Calculated properties

crystal & symmetry & system & theory & volume per atom [Å^3/atom] & expt. \\
\hline
GaAlNP & R3m, #160 & at 6 GPa & r2SCAN meta-GGA & 14.8 & - \\
CaSnS$_2$ & P4/nmm, #129 & - & PET-OMAD-S (machine-learned potential) & 23.2 & - \\
SiO$_2$ & C2, #5 & - & r2SCAN meta-GGA & 17.0 & SiO2 (P3221): volume = 12.58 Å³/atom (298 K, diffraction) \\
CuAgAl$_2$Se$_2$Te$_2$ & P1, #1 & - & PET-OMAD-S (machine-learned potential) & 25.4 & - \\
MgGa$_2$GeN$_4$ & I$\bar{4}$2m, #121 & - & PET-OMAD-S (machine-learned potential) & 11.6 & - \\
BeHgS$_2$ & P$\bar{4}$m2, #115 & -1.5% uniaxial strain along [001] & DFT-LDA & 18.6 & - \\
Ba$_2$InO$_3$F & P4/nmm, #129 & - & SevenNet-0 (machine-learned potential) & 18.2 & - \\
orthorhombic black P & - & -0.75% uniaxial strain along [100] & r2SCAN+D3(BJ) & 19.4 & unstrained P (Cmce): volume = 19.03 Å³/atom (293 K, diffraction) \\
Au2SiS3 & Cmc21 & - & r2SCAN meta-GGA & 23.9 & - \\
GaAlP2 & P3m1 & +1% uniaxial strain along [11-20] & MACE-MPA-0 (machine-learned potential) & 21.0 & - \\
Rb$_3$TlCl$_4$ & I4/mmm, #139 & - & rev-vdW-DF2 & 35.3 & - \\
CdBe$_5$S$_5$Se & P3m1, #156 & - & HSE06 hybrid DFT & 16.3 & - \\
ZrPd$_2$Ga & P6$_3$/mmc, #194 & - & r2SCAN meta-GGA & 17.0 & - \\
Cr$_3$Si & Pm$\bar{3}$n, #223 & -3.6% biaxial strain in the (001) plane & PET-OMat-S (machine-learned potential) & 10.9 & unstrained Cr3Si (Pm-3n): volume = 11.81 Å³/atom (diffraction) \\
Sc$_2$InGaN$_4$ & R$\bar{3}$m, #166 & - & r2SCAN meta-GGA & 11.3 & - \\
Cs$_2$Sn$_2$Br$_4$ClI & Amm2, #38 & - & HSE06 hybrid DFT & 41.1 & - \\
Ru3CuAl2 & P4/mmm & - & HSEsol+SOC & 12.7 & - \\
CuSc$_3$N$_2$S$_2$ & P$\bar{4}$m2, #115 & - & MACE-MPA-0 (machine-learned potential) & 16.9 & - \\
La$_2$Ga$_2$O$_2$Se$_3$S & Pmc2$_1$, #26 & - & DFT (PBEsol) & 19.3 & - \\
FrTl$_2$NbSe$_4$ & I$\bar{4}$2m, #121 & - & r2SCAN+D3(BJ)-ATM & 34.7 & - \\
Ti$_2$AuC & R3m, #160 & - & HSE06 hybrid DFT & 13.7 & - \\
GeSiC & Imm2, #44 & +1.5% uniaxial strain along [100] & optB88-vdW & 14.8 & - \\
La$_2$Rh$_2$Ag & P2/m, #10 & - & HSE12s & 23.8 & - \\
A15 Mo$_3$Sn & Pm$\bar{3}$n, #223 & -1% biaxial strain in the (001) plane & DFT (PBEsol) & 16.0 & - \\